formula & symmetry & system & measured & theory & remark & result \\
\hline
ordered ZnS$_{0.5}$Se$_{0.5}$ & P$\bar{4}$m2 & +2.4% equibiaxial strain in (001), other strain components zero & - & hybrid DFT (HSE06) & - & theoretical smallest direct gap 2.605 eV \\
Ba$_2$SrLu$_4$O$_9$ & R3 & - & - & r2SCAN+D3(BJ) & - & mean electronic relative permittivity 3.936; long-wavelength refractive index (mean over directions) 1.984; birefringence (extraordinary less ordinary index) 0.023 \\
LaRu$_2$Si$_2$N & I4/mmm & - & - & PBEsol+DMFT & - & largest lasting moment of a d shell in the paramagnet 0.065 μB; largest instantaneous moment of a d shell 1.421 μB; mass enhancement of the quasiparticles 1.108 \\
AlIn$_3$P$_2$AsSb & P1 & - & - & PBEsol+D3 & doubtful: it includes the strain energy of another functional's geometry & energy of mixing from In4P2AsSb and Al4P2AsSb in the I-4 structure -0.351 meV/atom \\
Pt & Cmcm & - & - & optB88-vdW & - & density of states within about 0.2 eV of the Fermi level 1.885 states/eV per atom; mean Fermi velocity 3.703 10⁵ m/s; energy relative to the fcc structure 50.60 meV/atom \\
MoO3 & P63 & - & MoO3 (Pnma): volume 12.68 Å³/atom (293 K, diffraction) & PET-OMat-S (machine-learned potential) & - & volume 12.5 Å³ per atom \\
Ag$_2$CdGeSe$_3$Te & Cm & biaxially strained by +0.8% in the (010) plane & - & DFT (r2SCAN) & without LO-TO splitting & highest zone-center phonon frequency 258 cm⁻¹ \\
PbCdSn$_2$Te$_4$ & P2/m & -1.6% uniaxial deformation along [001] & - & DFT (r2SCAN) & - & longest distance from Te to its first shell of neighbours 3.223 Å; mean transverse strain 0.536 % \\
Bi2Si2O7 & C2/m & at 3 GPa & - & r2SCAN+D3(BJ)-ATM & - & theoretical smallest direct gap 2.920 eV \\
SbN$_2$Se$_2$ & C2/m & - & - & r2SCAN+D3(BJ) & - & volume 25.3 Å³ per atom \\
In4AlGaP2As4 & Cm & -1.5% biaxial strain in the (001) plane & - & PET-MAD-S 1.6+D3(BJ) (machine-learned potential) & - & volume 24.7 Å³ per atom \\
A15 Nb$_3$Rh & - & - & - & DFT (r2SCAN) & - & Poisson's ratio (Hill average) 0.309; longitudinal speed of sound in a polycrystal 6.040 km/s; transverse speed of sound in a polycrystal 3.173 km/s; elastic Debye temperature 410.6 K \\
Zr$_2$PdSi$_2$ & Immm & - & - & mBEEF & doubtful: it includes the strain energy of another functional's geometry & formation energy -0.97 eV per atom \\
YTiInGa & F-43m & on the lattice of YScInGa & - & hybrid DFT (HSE06) & - & net magnetic moment 0.48 μB per atom \\
TiHf4 & R-3m & - & - & DFT (PBEsol) & - & density 12.37 g/cm³; mean distance to the nearest neighbour 2.908 Å; lattice constant a 4.869 Å; mean distance from the Hf site to its 8 nearest neighbours 2.996 Å \\
La$_4$Ag$_3$Zn & P4/mmm & P = 4 GPa & - & DFT (r2SCAN) & - & volume 25.7 Å³ per atom \\
ScRh2NiB & P4/mmm & - & - & WC & - & density of states within about 0.2 eV of the Fermi level 0.065 states/eV per atom \\
Rb$_4$HCl$_3$ & Cmmm & - & - & RS-DDH & - & theoretical band gap 6.63 eV \\
TiMo$_2$Al$_9$ & Fmmm & - & - & PET-OMat-S (machine-learned potential) & - & lowest optical phonon at the zone centre (negative if imaginary) 70.20 cm⁻¹ \\
LaIrH6 & R-3m & - & - & r2SCAN+D3(BJ) & - & formation energy -0.63 eV per atom \\
CsNa$_2$LaCl$_6$ & R3 & - & - & DFT (PBEsol) & - & bulk modulus 15 GPa \\
NaBa$_4$CuC$_2$O$_{10}$ & I$\bar{4}$2m & P = 12 GPa & - & DFT (PBEsol) & - & volume 12.7 Å³ per atom \\
MgZnGa$_4$O$_8$ & F$\bar{4}$3m & - & - & MN12-L & doubtful & hole mass (harmonic mean over directions) 2.966 m_e \\
Pt$_2$ZnCu$_5$ & I4/mmm & - & - & DFT (r2SCAN) & - & formation energy -0.25 eV per atom \\